First-principles data

CrCuTe4 (P2/m) by MACE-MPA-0 (machine-learned potential) → cell volume per atom 27 A^3/atom
SnZnS2 (R-3m) by LDA → cell volume per atom 19 A^3/atom
CuPt-ordered InAlP$_{2}$, biaxially strained by -3% in the (0001) plane by PBEsol → cell volume per atom 22 A^3/atom
CNH$_{6}$F (#160) by HSE06+D3 → cell volume per atom 8 A^3/atom
Sn$_{2}$S$_{3}$ (#12) by rVV10 → cell volume per atom 24 A^3/atom [experiment: Sn2S3 (Pnma): volume 23.34 Å³/atom (diffraction)]
Ti$_{2}$Ag$_{3}$ (#12) by EAM (force field) → cell volume per atom 18 A^3/atom
Ba2SrLaO4 (C2/m) by HSE06 → cell volume per atom 19 A^3/atom
MgCu$_{2}$GeTe$_{3}$Se (#8) by HSE06 → cell volume per atom 27 A^3/atom
Ba$_{2}$HfTiRh$_{2}$P$_{4}$ (#21) by HSE06 → cell volume per atom 21 A^3/atom
Ca$_{2}$HgZnTe$_{4}$ (#160) by PET-MAD-S 1.6 (machine-learned potential) → cell volume per atom 38 A^3/atom
BaCaSnO$_{4}$ (#63) by r2SCAN → cell volume per atom 15 A^3/atom
Cs$_{2}$RbIrO$_{6}$ (#225) by r2SCAN → cell volume per atom 19 A^3/atom
W5Mo3 (P-4m2) by HISS → cell volume per atom 16 A^3/atom
GeCu2O4 (C2/c), +1.2% uniaxial strain along [100] by PBEsol → cell volume per atom 11 A^3/atom
YPt$_{2}$Cu (#123) by MS2 → cell volume per atom 16 A^3/atom
TiIrSi (#189) by PBEsol → cell volume per atom 14 A^3/atom
CaGa2S4 (Cccm) by PBEsol → cell volume per atom 21 A^3/atom [experiment: CaGa2S4 (P21/c): volume 22.55 Å³/atom (270 K, diffraction)]
NaCuC2 (P4/mmm) by mBEEF → cell volume per atom 17 A^3/atom
Zn$_{3}$TaVO$_{8}$ (#36) by r2SCAN → cell volume per atom 12 A^3/atom
ZnCdSn$_{2}$P$_{2}$As$_{2}$ (#5) by PBEsol → cell volume per atom 25 A^3/atom
Au$_{4}$Al$_{3}$ (#139) by HISS → cell volume per atom 16 A^3/atom
YAsO$_{2}$S (#156) by LDA → cell volume per atom 15 A^3/atom
AlBN$_{2}$ (#7), under uniaxial strain of +0.5% in the [001] direction by rev-vdW-DF2 → cell volume per atom 9 A^3/atom
Co2CuAl3 (C2/m) by PBEsol → cell volume per atom 12 A^3/atom